Simulation summary

[DFT-PBEsol] W3Nb3PtAg in Pmmm: elastic Debye temperature = 271.7 K
[hybrid DFT (HSE06)] indium monotelluride in P6_3/mmc: calculated band gap = 0.72 eV; vs observed: InTe (P63/mmc): band gap = 1.8 eV (film, 2 layers, scanning tunnelling spectroscopy)